Computed values

With DFT-PBE, we obtain for NaLaZr2O6 (P4/mmm) a heat of formation of -3.14 eV atom⁻¹. Calculations on rhombohedral WLaN3 (R3c) with PET-OMat-S (machine-learned potential) yield a heat of formation of -1.09 eV atom⁻¹. Calculations on tetragonal TiZrPb2O6 (P4/mmm) (at 12 GPa) with r2SCAN+rVV10 yield a volume of 12.5 Å³ per atom. Calculations on low quartz (SiO2) (+2% uniaxial strain along [1-100]) with DFT-PBE yield an E_strain of 1.252 meV atom⁻¹ and a uniaxial stress (tension positive) of 1.527 GPa. With MACE-MPA-0 (machine-learned potential), we obtain for tetragonal InAuCa2O4 (P4/mmm) a volume of 14.5 Å³ per atom. Calculations on trigonal Bi3Te2Se (P3m1) (-2.4% biaxial strain in the (0001) plane, other dimensions held) with PBE+D3(BJ) yield a nearest-neighbor distance averaged over all atoms of 3.018 Å, a minimum distance from Bi to its nearest neighbors of 2.876 Å and a longest center-to-vertex distance in the Bi coordination polyhedron of 3.220 Å. With revPBE, we obtain for rhombohedral TlLuSSe (R3m) an electron band mass of 0.97 m0. Calculations on 3R-MoS2 (at 2 GPa) with MACE-MPA-0+D3(BJ) (machine-learned potential) yield a volume of 17.0 Å³ per atom. In experiments on MoS2 (R3m) at ambient pressure, the volume is 17.61 Å³/atom (diffraction). With PET-MAD-S 1.6+D3(BJ) (machine-learned potential), we obtain for trigonal Al4Se3S (P3m1) a VRH shear modulus G of 18.35 GPa, a Young's modulus (Voigt–Reuss–Hill average) of 46.01 GPa, an elastic tensor component C11 of 104.5 GPa, an elastic tensor component C12 of 28.63 GPa, an elastic tensor component C13 of 8.85 GPa and an elastic tensor component C33 of 31.73 GPa. With HSE06@PBE, we obtain for hexagonal AlGaIn2S6 (P-6m2) a computed E_gap of 1.02 eV. Calculations on monoclinic AlIn5N3As3 (Cm) with SevenNet-0 (machine-learned potential) yield a bulk modulus B_0 of 61 GPa. With DFT-PBE, we obtain for cubic Al4As3P (P-43m) a frequency of the lowest Γ-point optical mode (negative values denote imaginary frequencies) of 99.85 cm-1, a one-third of the trace of the high-frequency dielectric tensor of 9.202, a directionally averaged long-wavelength refractive index of 3.034 and a refractive index difference n_e − n_o of 0.000. With MACE-MPA-0 (machine-learned potential), we obtain for trigonal CoIrRu2 (P3m1) (+2% biaxial strain in the (0001) plane) an E_strain of 21.39 meV atom⁻¹ and an average in-plane normal stress (+ tensile, − compressive) of 12.10 GPa. Calculations on trigonal Ni2IrSi6 (P-3m1) with SevenNet-0 (machine-learned potential) yield an elastic tensor component C44 of 10.20 GPa. With DFT-PBE, we obtain for PtCoNiPdSi8 (R3m) a N(E) within ~0.4 eV of E_F of 0.237 states/eV per atom. With PET-OMat-S (machine-learned potential), we obtain for SnTiC2 (R-3m) (-2.4% biaxial strain in the (0001) plane) an E_strain of 16.14 meV atom⁻¹ and an average in-plane normal stress (+ tensile, − compressive) of -9.341 GPa. Calculations on cubic Ca3GeS (Pm-3m) with DFT-PBE yield a volume of 29.1 Å³ per atom. With PBE0@PBE, we obtain for tetragonal GeHfO4 (P-42_1m) a computed minimum direct band gap of 5.109 eV. With DFT-PBEsol, we obtain for KF (Fm-3m) (at 7.5 GPa) a volume of 16.0 Å³ per atom. In the lab, KF (Fm-3m) at ambient pressure shows a volume of 19.11 Å³/atom (diffraction). With DFT (LDA), we obtain for tetragonal H4GaNF4 (I4/mcm) a heat of formation of -1.86 eV atom⁻¹. Calculations on HfNbTi2O8 (Cmm2) (at 2.5 GPa) with optB88-vdW yield a net magnetic moment μ of 0.07 μB/atom. Calculations on Cd2HgS3 (I-4m2) (-1% biaxial strain in the (001) plane) with DFT (r2SCAN) yield a volume of 25.6 Å³ per atom. With mBJ, we obtain for wurtzite InP (P63mc) (-3% biaxial strain in the (11-20) plane, other dimensions held) a computed E_gap of 1.94 eV. When InP (P63mc) is measured, the band gap is 1.42 eV (nanostructure, 300 K, photoluminescence). Calculations on Na2HgF4 (I4/mmm) (at 2 GPa) with DFT (r2SCAN) yield an a of 4.495 Å, a c-axis lattice parameter of 11.68 Å, a density of 4.540 g/cm3, a nearest-neighbor distance averaged over all atoms of 2.145 Å and a d_avg (Na site to first-shell neighbours) of 2.081 Å.